Simulation summary

LuRu₂P₂ (I4/mmm) | DFT-HSE06 | volume: 15.0 Å³/atom
tetragonal TiHf$_{2}$Hg (P4/mmm, no. 123) | DFT-HSE06 | energy of formation: -0.08 eV/atom
cubic AlNiCrTi (F$\bar{4}$3m, no. 216), under uniaxial strain of +2.4% in the [001] direction | LAK | net moment: 1.25 μB/atom
Zn2HfO4 (C2/m) | DFT-PBEsol | hole mass (harmonic mean over directions): 1.249 m_e | shear modulus (Hill average): 44.40 GPa | Young's modulus (Hill average): 117.0 GPa | Poisson's ratio (Hill average): 0.318 | longitudinal speed of sound in a polycrystal: 4.883 km/s
WRuNi2 (I-4m2) | DFT-r2SCAN | energy of formation: -0.02 eV/atom
tetragonal V$_{2}$WTaGe$_{2}$ (P4mm, no. 99) | optB88-vdW | density of states within about 0.4 eV of the Fermi level: 0.707 states/eV per atom
hexagonal Ni$_{2}$TiGe (P6$_{3}$/mmc, no. 194) | DFT (LDA) | density of states within about 0.2 eV of the Fermi level: 0.688 states/eV per atom
rhombohedral AgYOSe (R$\bar{3}$m, no. 166) | TASK | calculated band gap: 1.71 eV
MoAl (Cmcm) | DFT-HSE06 | calculated band gap: 0.00 eV
tetragonal InCu$_{3}$ (I4/mmm, no. 139), fixed Cu$_{3}$Al cell | DFT-HSE06 | lowest optical phonon at the zone centre (negative if imaginary): 133.8 cm⁻¹
monoclinic CdH$_{4}$O$_{2}$Br$_{2}$ (C2/m, no. 12), fixed MgH$_{4}$O$_{2}$Br$_{2}$ cell | G0W0+BSE | binding energy of the lowest direct exciton: 0.609 eV | refractive index at 589 nm with excitons: 1.775
orthorhombic In$_{2}$Cu$_{2}$B (Immm, no. 71) | r²SCAN+SOC (remark: doubtful: it includes the strain energy of another functional's geometry) | energy of formation: 0.36 eV/atom
tetragonal Zn$_{4}$S$_{2}$SeTe (I$\bar{4}$, no. 82) | rSCAN | energy of formation: -0.81 eV/atom
rhombohedral TaBiCaBaO$_{6}$ (R3, no. 146) | DFT-r2SCAN (remark: doubtful: two programs disagree under PBEsol) | hole mass (harmonic mean over directions): 1.053 m_e
cristobalite-type boron orthophosphate (I$\bar{4}$, no. 82), at 8 gigapascals | DFT-r2SCAN | volume: 9.4 Å³/atom; vs expt.: BPO4 (I-4) at ambient pressure: volume = 10.38 Å³/atom (diffraction)
rhombohedral AgCuScNaCl$_{6}$ (R3, no. 146) | DFT-r2SCAN | volume: 23.2 Å³/atom